manganese monoxide [Cmc2_1, #36], -3% (001) biaxial strain
functional: r²SCAN
volume: 12.5 Å³ per atom
expt.: unstrained MnO (Fm-3m): volume 10.98 Å³/atom (diffraction)

MnMgTeO6 [P312, #149]
functional: GGA-PBEsol
remark: not the ground state
largest spin moment on one atom: 2.464 μB

ordered Hg0.2Zn0.8Te [I-4m2, #119], at 8 gigapascals
functional: r²SCAN
volume: 26.3 Å³ per atom

AlCuPtRu [Pmmm, #47]
functional: HSE
transverse speed of sound in a polycrystal: 2.645 km/s
elastic Debye temperature: 372.9 K

ordered CuIn0.5Ga0.5Se2 [I-42m, #121]
functional: r²SCAN+D3(BJ)-ATM
volume: 22.8 Å³ per atom

Mg2SrAs2 [P-3m1, #164], +1.5% uniaxial strain parallel to [0001]
functional: GGA-PBEsol
lattice constant a: 4.387 Å
lattice constant c: 7.453 Å
density: 3.825 g/cm³
mean distance to the nearest neighbour: 2.770 Å
shortest distance from As to its first shell of neighbours: 2.665 Å
longest distance from As to its first shell of neighbours: 2.740 Å

GaRh2Mn [Fm-3m, #225], -0.75% uniaxial strain parallel to [001]
functional: HSE
lowest optical phonon at the zone centre (negative if imaginary): 191.3 cm⁻¹

PdCs2H4 [P4_2/mnm, #136], +3.6% uniaxial strain parallel to [001]
functional: r²SCAN
lattice constant a: 6.143 Å
lattice constant c: 9.244 Å
density: 3.582 g/cm³
mean distance to the nearest neighbour: 2.076 Å
shortest distance from H to its first shell of neighbours: 1.648 Å
longest distance from H to its first shell of neighbours: 1.651 Å